First-principles data

Formula  Symmetry  Case  Functional  Remark  Result  experiment
orthorhombic TiMo2ReS8 (titanium molybdenum rhenium sulfide)  Pmm2  neutral antisite S on the Mo sublattice (site 2 of 2), 24 atoms/cell  PBE+D3(BJ)  -  density of states within about 0.4 eV of the Fermi energy 0.388 states/eV per atom  -
Al2NP  R3m  (11-20) surface, 6.9 Å film  GGA-PBEsol  -  ionization potential 5.27 eV  -
orthorhombic Al2Ce2GeSi (010)  Imm2  thickness t = 4.2 Å  GGA-PBE  -  work function φ 3.21 eV  -
monoclinic Al4O8Si  C2/m  neutral vacancy on the O sublattice (next to 4 Al), 26 atoms/cell  GGA-PBE  -  mean radial displacement of the defect's first coordination shell (positive outward) -0.044 Å; maximum atomic displacement in the host lattice 0.264 Å  -
tetradymite-type Sb2SeTe2  R-3m  two-dimensional crystal, 1 monolayer  PET-OMat-S+D3(BJ) (machine-learned potential)  -  energy of cleavage 0.39 J/m2  -
tetragonal TaNbTe8 (tantalum niobium telluride)  P422  neutral antisite Ta on the Nb sublattice, relative to the pure elements, supercell of 40 atoms  PBE+rVV10L  doubtful: it includes the strain energy of another functional's geometry  formation energy E_f 0.38 eV  -
GaAlNAs  P3m1  (11-20) surface, 5.4 Å film  PBE+D3(BJ)  -  CBM depth below vacuum 4.63 eV  -
monoclinic Ge3N8Sn3  Pm  -  PBEsol+D3  -  average volume per atom 14.4 Å^3/atom  -
monoclinic CsRbLu2Se4 (cesium rubidium lutetium selenide)  C2/m  (010) facet, thickness t = 6.3 Å  PET-OMat-S (machine-learned potential)  -  γ_surf 0.48 J/m2  -
B20 NiSi  -  neutral N at an interstitial site, 32-atom host supercell, Ni-rich regime  GGA-PBEsol  -  formation energy E_f 1.44 eV  -
trigonal Se  P3121  neutral Li interstitial, under +3% of biaxial strain in the (0001) plane, 27-atom cell, from the pure elements  rVV10  doubtful  formation energy E_f -0.78 eV  -
rutile-type O2Si (001)  -  thickness t = 12.1 Å  r2SCAN meta-GGA  -  ionization potential 6.95 eV  O2Si (amorphous): ionisation energy 9.4 eV
rhombohedral S2W  -  two-dimensional crystal, 4L  PBE+D3(BJ)  doubtful  ionization potential 4.90 eV  S2W (R3m): ionisation energy 5.74 eV (film, 1 layer)
TiPtSi  F-43m  -  rev-vdW-DF2  -  theoretical minimum direct band gap 1.764 eV  -
trigonal Ge2Pd6Si  P3  -  SCAN  doubtful: it includes the strain energy of another functional's geometry  E_f -0.64 eV per atom  -
rock-salt ZrN  Fm-3m  -  optB86b-vdW  doubtful: it includes the strain energy of another functional's geometry  E_f -1.99 eV per atom  formation enthalpy -365.3 kJ/mol (298 K, NIST-JANAF thermochemical tables)